DFT results

When RbWAs2F in P4/mmm is calculated with PET-MAD-S 1.6 (machine-learned potential), the volume is 21 Å³ per atom.
When rhombohedral Sc$_2$InAl$_2$N$_5$ in R3m is calculated with DFT-r2SCAN, the volume is 10 Å³ per atom.
When Sn3Ge2Pb in Imm2 is calculated with DFT-PBEsol, the volume is 31 Å³ per atom.
When trigonal Ga$_2$NAs in P3m1 is calculated with DFT-PBE, the volume is 17 Å³ per atom.
We ran Tersoff (force field) on monoclinic Ge$_3$Si$_5$ in Cm (+0.75% uniaxial strain along [100]) and found that its volume is 21 Å³ per atom.
When Mg4P2Se in P4/mmm is calculated with PET-OMat-S (machine-learned potential), the volume is 22 Å³ per atom.
When tetragonal zinc thiogallate in I$\bar{4}$2m is calculated with PBE+D4, the volume is 20 Å³ per atom.
We ran rev-vdW-DF2 on orthorhombic Ta$_2$MoRu$_3$Si$_3$ in Amm2 and found that its volume is 15 Å³ per atom.
We ran WC on B20 CoSi in P213 (-4.5% biaxial strain in the (001) plane) and found that its volume is 10 Å³ per atom.
We ran DFT-PBEsol on cubic Cd$_2$YNbO$_6$ in Fm$\bar{3}$m and found that its volume is 14 Å³ per atom.
We ran PBE+U on tetragonal perovskite barium titanium oxide (+1.6% biaxial strain in the (100) plane) and found that its volume is 14 Å³ per atom. As measured, unstrained BaTiO3 (P4mm) has a volume of 12.86 Å³/atom (diffraction).
When CdHgZn2Te4 in Cm (+2% uniaxial strain along [010]) is calculated with PET-MAD-S 1.6 (machine-learned potential), the volume is 32 Å³ per atom.
When fcc scandium dihydride (+2% biaxial strain in the (001) plane) is calculated with DFT-PBEsol, the volume is 9 Å³ per atom. In the lab, unstrained ScH2 (Fm-3m) shows a volume of 9.12 Å³/atom (diffraction).
When rhombohedral HfSi$_4$CGe$_4$ in R3m is calculated with MACE-MPA-0 (machine-learned potential), the volume is 19 Å³ per atom.
We ran MACE-MPA-0+D3(BJ) (machine-learned potential) on monoclinic LiScTe$_4$ in P2$_1$/c and found that its volume is 27 Å³ per atom.
When tetragonal vanadium disilicide in I4/mmm is calculated with DFT (LDA), the volume is 12 Å³ per atom. Experiment gives VSi2 (P6422) a volume of 12.82 Å³/atom (diffraction).